DFT results

Ta2NbV3N6 (No. 174), neutral Ta-site vacancy (site 2 of 2), 36 atoms per supercell
functional: DFT-HSE06
near-Fermi-level density of states (DOS, window half-width ≈ 0.4 eV): 0.183 states/eV per atom

Sr2TaNb4CO8 (Imma), close pair
functional: MS-PBEl
near-Fermi-level density of states (DOS, window half-width ≈ 0.4 eV): 0.229 states/eV per atom

Sn3CdS4 (No. 221)
functional: DFT-PBEsol
near-Fermi-level density of states (DOS, window half-width ≈ 0.4 eV): 0.159 states/eV per atom

Co5Pd4Ni3 (No. 8)
functional: DFT-r2SCAN
near-Fermi-level density of states (DOS, window half-width ≈ 0.4 eV): 0.953 states/eV per atom
near-EF spin polarization: -72.68 %
largest on-site spin moment: 2.078 μ_B

HfZr3N2 (No. 38), substitutional O on the N site (next to 1 Hf and 5 Zr), substitution level 1/8
functional: DFT-PBEsol
near-Fermi-level density of states (DOS, window half-width ≈ 0.4 eV): 0.485 states/eV per atom

ZrTi2AgN (No. 123), substitutional Hf on the Zr site, 25% Hf substitution
functional: OFR2
near-Fermi-level density of states (DOS, window half-width ≈ 0.4 eV): 0.767 states/eV per atom

Y8Nb4Ir16GaSi11 (No. 44)
functional: AM05
near-Fermi-level density of states (DOS, window half-width ≈ 0.4 eV): 0.572 states/eV per atom

IrCuIn4 (P4/mmm)
functional: HISS
near-Fermi-level density of states (DOS, window half-width ≈ 0.4 eV): 0.351 states/eV per atom

La5In2As (No. 140), substitutional Sb on the As site, substitution level 1/4
functional: DFT-HSE06
near-Fermi-level density of states (DOS, window half-width ≈ 0.4 eV): 0.765 states/eV per atom

ZrNb5N6 (No. 155), neutral O interstitial, 48 atoms per supercell
functional: DFT-r2SCAN
near-Fermi-level density of states (DOS, window half-width ≈ 0.4 eV): 0.279 states/eV per atom

Au2In6Sn (No. 164)
functional: DFT-PBEsol
remark: doubtful
near-Fermi-level density of states (DOS, window half-width ≈ 0.4 eV): 0.323 states/eV per atom

delta-AuSn (No. 194)
functional: AM05
near-Fermi-level density of states (DOS, window half-width ≈ 0.4 eV): 0.346 states/eV per atom

ScAgGe (No. 187), substitutional Ga on the Ge site, substitution level 1/12
functional: DFT (LDA)
near-Fermi-level density of states (DOS, window half-width ≈ 0.4 eV): 0.329 states/eV per atom

hexagonal ZrO, substitutional Pt on the Zr site (3-fold site), 5.56% Pt substitution
functional: HSE03+SOC
near-Fermi-level density of states (DOS, window half-width ≈ 0.4 eV): 0.108 states/eV per atom

Fe4CoNi11 (No. 12), neutral Ni on the Fe site (next to 1 Co and 11 Ni), 48 atoms per supercell
functional: DFT-r2SCAN
near-Fermi-level density of states (DOS, window half-width ≈ 0.4 eV): 0.615 states/eV per atom
near-EF spin polarization: -57.14 %
total spin moment ms of the cell: 62.94 μ_B
largest on-site spin moment: 3.189 μ_B

Zr6AgIn (No. 200), neutral In-site vacancy, 32 atoms per supercell
functional: DFT-PBEsol
near-Fermi-level density of states (DOS, window half-width ≈ 0.4 eV): 1.076 states/eV per atom

rock-salt NbC (Fm-3m), Al substituting for Nb, 1 in 27
functional: SOGGA
near-Fermi-level density of states (DOS, window half-width ≈ 0.4 eV): 0.355 states/eV per atom

ScGe2 (No. 63)
functional: vdW-DF3-opt1
remark: doubtful
near-Fermi-level density of states (DOS, window half-width ≈ 0.4 eV): 0.414 states/eV per atom

Hf3Si2 (No. 127), substitutional Ru on the Hf site (4-fold site), substitution level 1/24
functional: r2SCAN+SOC
near-Fermi-level density of states (DOS, window half-width ≈ 0.4 eV): 0.587 states/eV per atom

Ni9Zn2Sb (P4/mmm)
functional: optPBE-vdW
near-Fermi-level density of states (DOS, window half-width ≈ 0.4 eV): 1.043 states/eV per atom
near-EF spin polarization: -27.05 %
largest on-site spin moment: 0.402 μ_B

AgSn4 (C2/m), neutral Ag vacancy, 30-atom cell
functional: DFT-r2SCAN
near-Fermi-level density of states (DOS, window half-width ≈ 0.4 eV): 0.425 states/eV per atom

AgAuSn (No. 216), neutral Ag-site vacancy, 24 atoms per supercell
functional: r2SCAN+SOC
near-Fermi-level density of states (DOS, window half-width ≈ 0.4 eV): 0.389 states/eV per atom

MgCu8In3 (No. 8), substitutional Ge on the In site (next to 12 Cu, 1 In and 3 Mg), substitution level 1/9
functional: DFT-HSE06
near-Fermi-level density of states (DOS, window half-width ≈ 0.4 eV): 0.275 states/eV per atom

Y3Pd12Bi (No. 123), neutral native Y interstitial, 32 atoms per supercell
functional: DFT-PBEsol
near-Fermi-level density of states (DOS, window half-width ≈ 0.4 eV): 0.327 states/eV per atom

AlB2-type ZrB2 (P6/mmm), Zn substituting for Zr, 1 in 8
functional: HSE03
near-Fermi-level density of states (DOS, window half-width ≈ 0.4 eV): 0.115 states/eV per atom

Rh5Al (Cmmm)
functional: HSE03
near-Fermi-level density of states (DOS, window half-width ≈ 0.4 eV): 0.820 states/eV per atom

Fe3Si (No. 225)
functional: DFT-r2SCAN
near-Fermi-level density of states (DOS, window half-width ≈ 0.4 eV): 0.744 states/eV per atom
near-EF spin polarization: -42.61 %
largest on-site spin moment: 2.654 μ_B
observed: ordered moment 2.4 μB (for Fe)

HfPd6Ag (P4/mmm), Mg substituting for Ag, 1 in 4
functional: HSE12s
near-Fermi-level density of states (DOS, window half-width ≈ 0.4 eV): 0.452 states/eV per atom

RuNiCu8Al2 (No. 156)
functional: DFT-HSE06
near-Fermi-level density of states (DOS, window half-width ≈ 0.4 eV): 0.350 states/eV per atom

MnCoB2 (Pmc21), neutral Mn vacancy, 32-atom cell
functional: DFT-r2SCAN
near-Fermi-level density of states (DOS, window half-width ≈ 0.4 eV): 0.490 states/eV per atom
near-EF spin polarization: -34.33 %
total spin moment ms of the cell: 15.59 μ_B
largest on-site spin moment: 2.393 μ_B

Hf4VGa3 (No. 140)
functional: DFT-r2SCAN
near-Fermi-level density of states (DOS, window half-width ≈ 0.4 eV): 0.891 states/eV per atom

ScTiSi (No. 129)
functional: DFT-PBEsol
near-Fermi-level density of states (DOS, window half-width ≈ 0.4 eV): 0.922 states/eV per atom